DFT results

SrAgIrF6 [P-31c] was studied in DFT (r2SCAN), where its electron occupation of the 4d subshell per silver atom equals 9.9, its silver 4d band centre (filled states only, valence band top at zero) equals -1.73 eV, its electron occupation of the 5d subshell per iridium atom equals 6.9, its iridium 5d band centre (filled states only, valence band top at zero) equals -1.91 eV, its electron occupation of the 2p subshell per fluorine atom equals 5.6 and its fluorine 2p band centre (filled states only, valence band top at zero) equals -5.03 eV. MnSi [P21/c] was studied in DFT (r2SCAN), where its μ_0M equals 0.96 T and its degree of spin polarisation at the Fermi energy equals -72 %. Measurements on MnSi (P213) find a saturation magnetisation of 0.188 T (field-induced saturation, low temperature). MgZr2O5 [Cmcm] was studied in r²SCAN + spin-orbit coupling, where its r2SCAN E_g w/ SOC equals 4.92 eV. Within DFT (r2SCAN), the lutetium ruthenium boride LuRuB₂ [Pnma] is found to have an imaginary dielectric function ε_2 (interband only) at 0.5 eV of 49, an imaginary dielectric function ε_2 (interband only) at 0.75 eV of 22, an imaginary dielectric function ε_2 (interband only) at 1 eV of 17, an imaginary dielectric function ε_2 (interband only) at 1.25 eV of 19, an imaginary dielectric function ε_2 (interband only) at 1.5 eV of 23 and an imaginary dielectric function ε_2 (interband only) at 2 eV of 22. C₈H₁₆N₄O₂ [P2₁/c] was studied in r²SCAN+rVV10, where its mean atomic volume equals 7.3 Å3/atom. In the lab, it shows a volume of 8.39 Å³/atom (298 K, diffraction). Within DFT (r2SCAN), the lanthanum rhodium iridium silicide La₂RhIr₃Si₄ [P4̄m2] is found to have a g(E_F) of 0.38 per eV per atom. Within r²SCAN+U, Ca6Fe7V3O24 [I-43d] is found to have a net magnetic moment μ of 0.12 Bohr magnetons per atom. Experimentally, Ca3Fe2(Fe1.5V1.5)O12 (alloy, garnet, Ia-3d) has a saturation moment per atom of 0.115 μB (ceramic, extrapolated to 0 K). Within DFT (r2SCAN), SmScGe₂O₇ [C2] is found to have a CBM effective mass of 0.49 m0. FeCuZn6 [P4/mmm] was studied in DFT (r2SCAN), where its mean Bader basin volume V_Bader of Fe equals 12.9 Å3, its mean Bader basin volume V_Bader of Cu equals 13.1 Å3 and its mean Bader basin volume V_Bader of Zn equals 13.2 Å3. PtPS [P213] was studied in DFT (r2SCAN), where its average Bader charge of Pt equals 0.03 e, its average Bader charge of P equals 0.51 e and its average Bader charge of S equals -0.54 e. Within r²SCAN+rVV10, C₇H₄IN [P2₁/c] is found to have an electron occupation of the 5p subshell per iodine atom of 4.9 and an iodine 5p band centre (filled states only, valence band top at zero) of -1.49 eV. Within r²SCAN+rVV10, Rb₅Au₂OCl [Immm] is found to have a m*_DOS (electrons) of 1.8 m0, an electron effective density of states (Nc) at 300 K of 6.3e+19 cm⁻³, an energy distance from the lowest conduction band to the next of 0.03 eV, an effective mass of holes of 1.3 m0, a valence band DOS mass of 6.9 m0 and an effective DOS N_v (T = 300 K) of 4.5e+20 cm⁻³. Within DFT (r2SCAN), NbPt₂ intermetallic [Immm] (remark: metallic, and in good metals electrons carry most of the heat) is found to have a carrier thermal conductivity at 300 K according to the Wiedemann–Franz law of 59 W m⁻¹ K⁻¹, a ratio of bulk modulus to shear modulus of 2.32, a speed of longitudinal sound waves of 4.96 km/s, a shear-wave speed c_s of 2.60 km/s, an average sound speed v_avg of 2.90 km/s, a Debye temperature of 344 K and a κ_min of 0.90 W m⁻¹ K⁻¹. Within DFT (r2SCAN), the calcium lutetium sulfide CaLu₂S₄ [Pnma] is found to have an electric field gradient V_zz at Ca of -0.69 ×10²¹ V/m², an asymmetry parameter of the electric field gradient at Ca of 0.67, a magnitude of C_Q(Ca) of 0.682 MHz and a highest pure quadrupole resonance frequency of calcium of 0.139 MHz. Within DFT (r2SCAN), In₆Ga₅ intermetallic [C2/m] is found to have a ρ of 6.75 g/cm^3. YMn₉Fe₃ intermetallic [C2/m] was studied in DFT (r2SCAN), where its NN Fe–Fe separation equals 2.39 angstrom, its first-neighbor distance r(Mn–Fe) equals 2.39 angstrom, its NN Mn–Mn separation equals 2.54 angstrom and its first-neighbor distance r(Y–Mn) equals 3.14 angstrom. Ni₂Ru₂Ir₅ intermetallic [P1̄] was studied in DFT (r2SCAN), where its N_3d(E_F) of Ni in states/(eV·Ni atom) equals 1.07, its N_4d(E_F) of Ru in states/(eV·Ru atom) equals 1.16 and its N_5d(E_F) of Ir in states/(eV·Ir atom) equals 0.91. Within r²SCAN+rVV10, ZnSn2Bi [R3m] is found to have a DOS at the Fermi level (SOC included) of 0.37 per eV per atom. MgRh₁₄Ir intermetallic [P4/mmm] was studied in DFT (r2SCAN), where its electric field gradient V_zz at Mg equals -0.09 ×10²¹ V/m², its asymmetry parameter of the electric field gradient at Mg equals 0.00, its magnitude of C_Q(Mg) equals 0.455 MHz and its highest pure quadrupole resonance frequency of magnesium equals 0.137 MHz. Ti₂CoNiPt₂Zn₂ [P4̄m2] was studied in DFT (r2SCAN), where its electron occupation of the 5d subshell per platinum atom equals 9.0, its barycentre of the filled part of the Pt 5d band referenced to the Fermi energy equals -4.30 eV, its electron occupation of the 3d subshell per zinc atom equals 10 and its barycentre of the filled part of the Zn 3d band referenced to the Fermi energy equals -7.43 eV. TiFe₂Pt₉ intermetallic [P4/mmm] was studied in DFT (r2SCAN), where its g(E_F) equals 0.60 per eV per atom. Within hybrid DFT (HSE06), the praseodymium molybdenum oxide PrMoO₄ [C2/c] (remark: 4f levels left out) is found to have a computed E_g of 1.37 eV. Within DFT (r2SCAN), SrMg₂Au₂Ga₂ intermetallic [R3̄m] is found to have a N_4d(E_F) of Sr in states/(eV·Sr atom) of 0.50, a N_5d(E_F) of Au in states/(eV·Au atom) of 0.070, a N_4s(E_F) of Ga in states/(eV·Ga atom) of 0.032 and a N_4p(E_F) of Ga in states/(eV·Ga atom) of 0.68. Within r²SCAN+U+rVV10, the nickel oxide NiO₂ [P6₃/mmc] is found to have an average Bader charge of Ni of 1.54 e and an average Bader charge of O of -0.77 e.